Zn2Cd2SeTe3 [No. 160]; MACE-MPA-0 (machine-learned potential); volume: 31.5 Å³/atom
ScZn3 [No. 194]; SevenNet-0 (machine-learned potential); volume: 16.8 Å³/atom
iron(II) fluoride (FeF2) [No. 136]; MACE-MPA-0 (machine-learned potential); volume: 12.9 Å³/atom [lab value: volume 12.17 Å³/atom (diffraction)]
In4BAsSb4 [R-3m]; DFT (PBEsol); volume: 24.0 Å³/atom
LiMgN [Pnma]; DFT (PBEsol); volume: 10.3 Å³/atom
MgSnAs2 [R3m], -1.5% uniaxial strain along [0001]; MACE-MPA-0 (machine-learned potential); volume: 28.5 Å³/atom
monoclinic silver orthovanadate; r2SCAN meta-GGA; volume: 14.4 Å³/atom [lab value: volume 14.58 Å³/atom (100 K, diffraction)]
SnHfSi2O8 [No. 44], at a pressure of 5 GPa; PET-MAD-S 1.6 (machine-learned potential); volume: 9.8 Å³/atom